B12GeC2 [Cm] by DFT-PBEsol -> formation energy -0.03 eV per atom
GaInSc2O6 [R3], substitutional Al on the Ga site, 1 out of 4 by DFT-PBEsol -> lattice constant a 5.276 Å, lattice constant c 14.11 Å, mean distance from the doped site to its 6 nearest neighbours 1.959 Å, change in volume per atom -0.776 %
Rb2Au2I3Cl3 [P1] by PET-OMat-S+D3(BJ) (machine-learned potential) -> transverse speed of sound in a polycrystal 0.807 km/s, elastic Debye temperature 82.93 K
tetragonal HfSrO3, substitutional Ba on the Sr site, 1 out of 8 by DFT-r2SCAN -> substitution energy 0.11 eV
W3MoS8 [P-6m2], neutral H interstitial, 48-atom cell by GFN1-xTB (tight binding) -> calculated widest gap near the Fermi level 0.900 eV, calculated gap between filled and empty levels 0.000 eV [measured: Mo0.25W0.75S2 (alloy, P63/mmc): optical gap 1.9 eV (1 layer, reflectance contrast at room temperature)]
ZnMgSe2, (11-20) film, around 8 Å thick, {110} surface in the parent cubic setting, substitutional Te on the outermost Se sites by PBE+D3 -> electron affinity 3.60 eV
matlockite (PbFCl) [P4/nmm], (100) surface, 4.1 Å film by DFT-PBEsol -> surface energy 0.21 J/m²
SnGeO4 [P-421m], substitutional Al on the Sn site, 1 out of 4 by DFT-PBEsol (remark: doubtful) -> substitution energy -1.57 eV
BPS2O2 [C2] by DFT-PBEsol -> formation energy -1.23 eV per atom
Zr2HfO6 [C2] by WC (remark: doubtful) -> hole mass (harmonic mean over directions) 1.940 m_e
In2BiSbTe6, neutral In vacancy (site 2 of 2) in a sheet, 20-atom supercell by DFT-HSE06 -> calculated widest gap near the Fermi level 0.534 eV, calculated gap between filled and empty levels 0.000 eV
(0001)-oriented Ti3N2 surface [R-3c], 7.2 Å thick layer by DFT-r2SCAN -> density of states within about 0.2 eV of the Fermi level 0.742 states/eV per atom